DFT (PBE) predicts that wurtzite SiGe has a V/N of 22.1 Å^3/atom.
HSE06@PBE predicts that tetragonal LiInO$_{2}$ has a calculated energy gap of 3.30 eV. In the lab, it shows an optical gap of 4.0 eV (from a Tauc plot, at an unstated temperature, by diffuse reflectance, on a powder).